Calculations on Zr₂ZnAl (Amm2) with DFT (r2SCAN) yield an atomic volume of 19 Å³/atom.
With DFT (r2SCAN), we obtain for Pt₂CoNi₃Cu₂Ru₈ (I4mm) (remark: doubtful) an atomic volume of 13 Å³/atom.
With PET-OMat-S (machine-learned potential), we obtain for Mn6Si3Ge (R3m) an atomic volume of 13 Å³/atom.
With vdW-DF3-opt1, we obtain for AsS₂ (P3̄m1) an atomic volume of 20 Å³/atom.
With DFT (r2SCAN), we obtain for La₂PtGa (P2₁/m) an atomic volume of 27 Å³/atom.
With DFT (r2SCAN), we obtain for TiNiO3 (R3c) (remark: not the ground state) an atomic volume of 10 Å³/atom. In the lab, TiNiO3 (R-3) shows a volume of 10.11 Å³/atom (diffraction).
With MS-B86bl, we obtain for Pd₂CoCuIn₈ (I4/mmm) an atomic volume of 21 Å³/atom.
With DFT (r2SCAN), we obtain for Sr₂Au₂Sb (P4/mbm) an atomic volume of 28 Å³/atom.
Calculations on CsAg₃Se₂ (C2/m) with hybrid DFT (HSE06) yield an atomic volume of 27 Å³/atom. As measured, it has a volume of 26.02 Å³/atom (diffraction).
Calculations on Ti₃VC₂N₂ (C2/m) with r2SCAN+D3(BJ) yield an atomic volume of 9 Å³/atom.
With DFT (PBEsol), we obtain for HfAuIn (I4/mmm) an atomic volume of 21 Å³/atom.
With DFT (r2SCAN), we obtain for AlSnS₂ (I4/mcm) an atomic volume of 24 Å³/atom.
With DFT (r2SCAN), we obtain for CuSbSe (Pmn2₁) an atomic volume of 21 Å³/atom.
With PET-OMat-S (machine-learned potential), we obtain for HfZrPt₁₂Ag₂ (I4/mmm) an atomic volume of 16 Å³/atom.
Calculations on RbYTlInI₆ (R3) with DFT (PBEsol) yield an atomic volume of 46 Å³/atom.
Calculations on Hf₃TiS₄Se₄ (Cm) with r2SCAN+rVV10 yield an atomic volume of 23 Å³/atom.
Calculations on Hf₈Co₄SnSb₃ (Cm) with r2SCAN+rVV10 yield an atomic volume of 19 Å³/atom.
Calculations on Zr2CoNiSb2 (I-42d) with r2SCAN+rVV10 yield an atomic volume of 19 Å³/atom.
Calculations on PrVO₃ (Pm3̄m) with SevenNet-l3i5 (machine-learned potential) yield an atomic volume of 12 Å³/atom. Experiment gives PrVO3 (Pm-3m) a volume of 11.77 Å³/atom (diffraction).
Calculations on SrYAuSe₃ (P2₁/m) with DFT (r2SCAN) yield an atomic volume of 26 Å³/atom.
Calculations on Al3GaTe10 (Cm) with r2SCAN+rVV10 yield an atomic volume of 33 Å³/atom.
With MACE-MPA-0 (machine-learned potential), we obtain for SrCO₃ (strontium carbonate) (Ama2) an atomic volume of 15 Å³/atom. Measurements on SrCO3 (Pnma) find a volume of 12.76 Å³/atom (diffraction).
With DFT (PBEsol), we obtain for Na₂LiLu₃Rh₃Sb₃ (Imm2) an atomic volume of 18 Å³/atom.
With PET-MAD-S 1.6 (machine-learned potential), we obtain for Ga₆AlInAs₆Sb₂ (Pm) an atomic volume of 25 Å³/atom.
Calculations on L10 NbIr with DFT (r2SCAN) yield an atomic volume of 16 Å³/atom. When it is measured, the volume is 15.68 Å³/atom (diffraction).
With DFT (PBEsol), we obtain for La₃Au₂As₄ (C2/m) an atomic volume of 24 Å³/atom.
Calculations on Hf₂N₂O (I4/mmm) with MACE-MPA-0 (machine-learned potential) yield an atomic volume of 18 Å³/atom.
With SevenNet-l3i5 (machine-learned potential), we obtain for Cu3Au-type MnPt₃ an atomic volume of 15 Å³/atom. As measured, MnPt3 (Pm-3m) has a volume of 14.80 Å³/atom (diffraction).
With r2SCAN+D3(BJ), we obtain for V₂Se (P4/nmm) an atomic volume of 15 Å³/atom.
With SevenNet-l3i5 (machine-learned potential), we obtain for RbTlI₂ (R3̄m) an atomic volume of 48 Å³/atom.
Calculations on Mo2CoNi2Si4 (Imm2) with DFT (PBEsol) yield an atomic volume of 14 Å³/atom.
With EAM (force field), we obtain for Pt₂Ag (I4₁/amd) an atomic volume of 16 Å³/atom.